Within AM05, chromium germanide (CrGe4) (space group Im-3m, #229) is found to have an electronic DOS in a window of about ±0.2 eV centered on the Fermi energy of 0.653 states/eV per atom, an electron spin polarization in an energy window around EF of 23.34 % and a max. atomic spin moment ms of 1.431 μ_B.
the Sc-Hf-Zr-Ni compound Sc3HfZr2Ni6 (space group C2/m, #12) (+1% biaxial strain parallel to (001)) was studied in HSE06, where its electronic DOS in a window of about ±0.4 eV centered on the Fermi energy equals 0.543 states/eV per atom, its elastic strain energy equals 1.500 meV atom⁻¹ and its direction-averaged in-plane stress σip (positive for tension) equals 1.436 GPa.
Ni2AgGe (space group P4/mmm) was studied in N12 (remark: doubtful: it relaxed to a cell whose proportions differ from the given one's by over 8%), where its lowest zone-center optical phonon frequency (negative if imaginary) equals -31.31 cm^-1.
Within GFN1-xTB (tight binding), alpha-trisilicon tetranitride (+2.25% [0001]/[11-20] shear strain) is found to have an elastic strain energy of 1.486 meV atom⁻¹ and a σ_shear of 1.852 GPa.
hafnium carbide (Hf4C) (space group Pm-3m, #221) was studied in LDA (remark: without LO-TO splitting), where its highest phonon wavenumber at q = 0 (without LO–TO splitting) equals 546 cm^-1.
Within GGA-PBEsol, FeAu7 (space group Fm-3m) (remark: not the ground state) is found to have a compression modulus of 170 GPa.
the Ir-Cu-Al compound IrCu2Al3 (space group P-3m1, #164) was studied in GGA-PBEsol, where its electronic DOS in a window of about ±0.2 eV centered on the Fermi energy equals 0.267 states/eV per atom, its VRH shear modulus G equals 62.77 GPa, its VRH-averaged elastic modulus E equals 167.3 GPa, its elastic stiffness c11 equals 278.4 GPa, its elastic stiffness c12 equals 127.6 GPa and its elastic stiffness c13 equals 91.68 GPa.
Within optB88-vdW, γ-CuTi (+1.5% biaxial strain parallel to (110)) is found to have an electronic DOS in a window of about ±0.2 eV centered on the Fermi energy of 0.627 states/eV per atom, an avg. Fermi velocity vF of 3.804 10⁵ m/s, an elastic strain energy of 4.471 meV atom⁻¹ and a direction-averaged in-plane stress σip (positive for tension) of 3.425 GPa.
InGa3AsBi3 (space group Amm2) (+1% biaxial strain in the (001) plane, other dimensions held) was studied in r²SCAN (remark: without LO-TO splitting), where its highest phonon wavenumber at q = 0 (without LO–TO splitting) equals 207 cm^-1.
beryllium manganese selenide (BeMn3Se4) (space group R3m, #160) (in the BeZn3Se4 lattice) was studied in PBEsol+DMFT, where its largest paramagnetic-state d-shell local moment at long times equals 4.749 μ_B and its max. instantaneous d moment equals 4.775 μ_B.
ZnLuPO (space group R-3m, #166) was studied in r²SCAN, where its atomic volume equals 15.7 Å^3/atom.
Within PET-OMat-S (machine-learned potential), manganese iron phosphide (MnFe5P) (space group P4/mmm, #123) (remark: without LO-TO splitting) is found to have a highest phonon wavenumber at q = 0 (without LO–TO splitting) of 395 cm^-1.
CaZnSi (space group P4/nmm) was studied in vdW-DF3-opt1, where its enthalpy of formation equals -0.45 eV/atom.
MgCd3Te4 (space group P3m1) (+1% uniaxial strain along [1-100]) was studied in r²SCAN, where its lowest zone-center optical phonon frequency (negative if imaginary) equals 24.28 cm^-1.
Within PET-OMAD-S (machine-learned potential), the Nb-Cu-Al compound NbCu2Al3 (space group P4/mmm, #123) is found to have a compression modulus of 125 GPa.
cadmium metavanadate (space group C2/m, #12) was studied in DD-RSH-CAM, where its calculated electronic band gap equals 5.61 eV.
Experimentally, TaIrGe (cubic half-Heusler (LiAlSi-type), F-43m) has a band gap of 1.64 eV (ceramic, 300 K, UV-vis diffuse reflectance). tantalum iridium germanide (TaIrGe) (space group P-6m2, #187) was studied in HSE06, where its calculated electronic band gap equals 0.00 eV.
Experiment gives unstrained ZrC (Fm-3m) a zone-centre TO phonon of 13 THz (zone-centre optical mode, TO and LO not distinguished). rock-salt ZrC (space group Fm-3m) (-3% biaxial strain in the (110) plane) was studied in r²SCAN (remark: without LO-TO splitting), where its highest phonon wavenumber at q = 0 (without LO–TO splitting) equals 498 cm^-1.
Within PET-OMAD-S (machine-learned potential), the Zn-La-Cd compound Zn4LaCd (space group P4/mmm, #123) is found to have a lowest zone-center optical phonon frequency (negative if imaginary) of 58.78 cm^-1.
the Sc-Rh-Ga compound ScRhGa (space group P-6m2, #187) was studied in r²SCAN, where its atomic volume equals 16.7 Å^3/atom.
Within GGA-PBEsol, ordered InAs0.4Sb0.6 (space group R3m, #160) (+0.75% biaxial strain parallel to (11-20)) is found to have an atomic volume of 32.3 Å^3/atom.
Within HSE12s, ordered Sr2Zn0.5Mg0.5 (space group P4/mmm, #123) is found to have a calculated electronic band gap of 0.00 eV.
the Y-Cu-Sn compound Y2CuSn (space group P4/mmm, #123) (in the Y2AgSn lattice) was studied in r²SCAN, where its calculated electronic band gap equals 0.00 eV.
L12 Rh3Nb was studied in GGA-PBEsol, where its electronic DOS in a window of about ±0.2 eV centered on the Fermi energy equals 0.551 states/eV per atom and its avg. Fermi velocity vF equals 5.320 10⁵ m/s.
Within r²SCAN, lanthanum lutetium sulfide (LaLuS3) (space group Pnma, #62) is found to have an atomic volume of 24.4 Å^3/atom.
the Ti-Al compound Ti2Al (space group P6_3/mmc, #194) was studied in rev-vdW-DF2 (remark: without LO-TO splitting), where its highest phonon wavenumber at q = 0 (without LO–TO splitting) equals 355 cm^-1.
the Pt-In compound Pt3In (space group Cmmm, #65) was studied in HISS (remark: doubtful: it includes the strain energy of another functional's geometry), where its total energy with respect to the Pm-3m structure equals 96.78 meV atom⁻¹.
Cd6SeTe5 (space group P-4m2, #115) was studied in PET-OMat-S (machine-learned potential), where its atomic volume equals 35.2 Å^3/atom.
TiMo3S6Te2 (space group P3m1) (+3% biaxial strain in the (0001) plane, other dimensions held) was studied in rVV10 (remark: without LO-TO splitting), where its highest phonon wavenumber at q = 0 (without LO–TO splitting) equals 391 cm^-1.
LaSc5N6 (space group P-3m1) was studied in BEEF-vdW, where its calculated electronic band gap equals 0.00 eV.
Within r²SCAN, the Ta-Al compound Ta8Al (space group I4/mmm, #139) (remark: without LO-TO splitting) is found to have a highest phonon wavenumber at q = 0 (without LO–TO splitting) of 310 cm^-1.
Within GGA-PBEsol, Be2ZnSe3 (space group Cc) is found to have an atomic volume of 18.5 Å^3/atom.